{"compound": "delafossite copper gallium oxide", "method": "LDA", "calculated electronic band gap [eV]": 1.03, "lab value": "band gap = 2.55 eV (powder, optical absorption)"}
{"compound": "TaNbAsP", "space_group": "Pc", "system": "(010) surface, 4.8 Å film", "method": "PBEsol", "calculated electronic band gap [eV]": 0.00}
{"compound": "LaLu5ScAlO12", "space_group": "Cm", "method": "r²SCAN", "calculated electronic band gap [eV]": 4.43}
{"compound": "Al2AsBi", "space_group": "P3m1", "method": "HSE06", "calculated electronic band gap [eV]": 0.21}
{"compound": "TiGeSi", "space_group": "C2/c", "system": "(001) surface plane, thickness t = 10.9 Å", "method": "LDA", "calculated electronic band gap [eV]": 0.00}
{"compound": "ordered MgGeCSe0.5S0.5", "space_group": "Fmm2", "method": "HSE06@PBE", "calculated electronic band gap [eV]": 1.23}
{"compound": "ordered Sn0.625Si0.375", "space_group": "P-43m", "method": "B3PW91", "calculated electronic band gap [eV]": 0.84}
{"compound": "ScSbSTe2", "space_group": "R3m", "method": "LDA (VWN)", "calculated electronic band gap [eV]": 0.00}
{"compound": "titania(B)", "space_group": "C2/m", "system": "(001) surface plane, thickness t = 6.3 Å", "method": "PBE", "calculated electronic band gap [eV]": 2.55, "lab value": "TiO2 (TiO2 (B), C2/m): band gap = 3.0 eV (n-type)"}
{"compound": "zinc-blende AlP", "space_group": "F-43m", "method": "HSE06@PBE", "calculated electronic band gap [eV]": 2.30, "lab value": "band gap = 2.4 eV (cubic, 298 K)"}
{"compound": "GaTeCl", "space_group": "Pnnm", "method": "PBE+D3(BJ)", "calculated electronic band gap [eV]": 2.15}
{"compound": "RbAuI3", "space_group": "C2/m", "method": "HSEsol", "calculated electronic band gap [eV]": 0.82, "lab value": "band gap = 1.11 eV (distorted double perovskite, monoclinic, powder absorption spectroscopy)"}
{"compound": "Ir (iridium)", "system": "(110) surface plane, thickness t = 12.2 Å", "method": "r²SCAN", "calculated electronic band gap [eV]": 0.00, "lab value": "bulk Ir (fcc, Fm-3m): band gap = 0 eV (a metal, no gap)"}
{"compound": "ε-indium monoselenide", "system": "isolated sheet, number of layers: 2", "method": "PBE0@PBE", "calculated electronic band gap [eV]": 2.23, "lab value": "InSe (P-6m2): optical gap = 2.84 eV (film, 1 layer, 300 K, photoluminescence)"}
{"compound": "PbSbAsO6", "space_group": "P312", "method": "PBEsol", "calculated electronic band gap [eV]": 1.86}
{"compound": "Y2AlGaO6", "space_group": "R-3", "method": "GW (G0W0 from PBE)", "calculated electronic band gap [eV]": 6.88}
{"compound": "CsNbF6 (cesium hexafluoroniobate)", "space_group": "R-3", "system": "(11-20) surface plane, thickness t = 12.0 Å", "method": "HSE06@PBE", "calculated electronic band gap [eV]": 8.08}
{"compound": "Al5In3Ga4As12", "space_group": "P1", "method": "WC", "calculated electronic band gap [eV]": 0.49}
{"compound": "NaYSeS", "space_group": "Cm", "method": "LDA (VWN)", "calculated electronic band gap [eV]": 1.90}
{"compound": "Li3Sb", "space_group": "Pm-3m", "system": "(111) surface, 7.1 Å film", "method": "LDA", "calculated electronic band gap [eV]": 0.00, "lab value": "bulk Li3Sb (α, Na3As type, P63/mmc): band gap = 1.0 eV (thermal gap, approximate)"}
{"compound": "ordered Sn0.5Ge0.25Si0.25", "space_group": "R3m", "system": "(11-20) surface plane, 6.4 Å layer with hydrogen surface passivation", "method": "PBEsol", "calculated electronic band gap [eV]": 1.02}
{"compound": "NiWO4", "space_group": "P2/c", "system": "(001) surface, 9.8 Å film", "method": "HSEsol", "remark": "not the ground state", "calculated electronic band gap [eV]": 3.17, "lab value": "NiWO4 (P2/c): optical gap = 3.0 eV (from a Tauc plot that assumes an indirect gap, at room temperature, by optical absorption, on a platelet of compacted powder)"}
{"compound": "cubic strontium titanium oxide", "space_group": "Pm-3m", "method": "PBE0", "calculated electronic band gap [eV]": 4.07, "lab value": "band gap = 3.2 eV (powder, photoelectrochemical photocurrent spectrum)"}
{"compound": "PbHgSe2", "space_group": "R3m", "method": "rev-vdW-DF2", "calculated electronic band gap [eV]": 0.73}